DFT results

Calculations on LiLu2TaO6 (P21/c) with vdW-DF yield a calculated min. direct gap of 4.281 eV.
With r2SCAN+D3(BJ), we obtain for Ga4TeSeS2 (Cm) a calculated min. direct gap of 1.348 eV.
Calculations on H3BOF4 (P-1) (at p = 3 GPa) with DD-r2SCANH yield a calculated min. direct gap of 14.97 eV.
With vdW-DF, we obtain for Sr6ZrO8 (Fm-3m) a calculated min. direct gap of 3.812 eV.
Calculations on AuGaSTe (I212121) with HISS yield a calculated min. direct gap of 1.002 eV and a hole effective mass (harmonic mean over directions) of 0.216 m0.
With WC, we obtain for magnesite (MgCO3) (R-3c) a calculated min. direct gap of 5.476 eV.
With HSE06@PBE, we obtain for potassium azide (P4/mmm) a calculated min. direct gap of 4.822 eV.
With r2SCAN+D4, we obtain for silicon carbide (P42/mnm) (-3% axial strain along [100] at fixed cross-section) a calculated min. direct gap of 2.977 eV. In experiments on unstrained SiC (3C, F-43m), the smallest direct gap is 6.0 eV (298 K).
With r²SCAN, we obtain for Ba2OBrI (C2/m) (keeping the Sr2OBrI lattice) (remark: doubtful: two programs disagree under PBEsol) a calculated min. direct gap of 3.487 eV.
With DSH, we obtain for argyrodite Li6PO5Cl a calculated min. direct gap of 9.606 eV.
Calculations on tantala (Pmmn) (keeping the V2O5 lattice) with optB88-vdW yield a calculated min. direct gap of 2.833 eV. In experiments on unstrained Ta2O5 (Amm2), the band gap is 4.0 eV (powder, diffuse reflectance).
Calculations on CaMgSe2 (P4/mmm) with HSE06 yield a calculated min. direct gap of 2.275 eV and a hole effective mass (harmonic mean over directions) of 0.355 m0.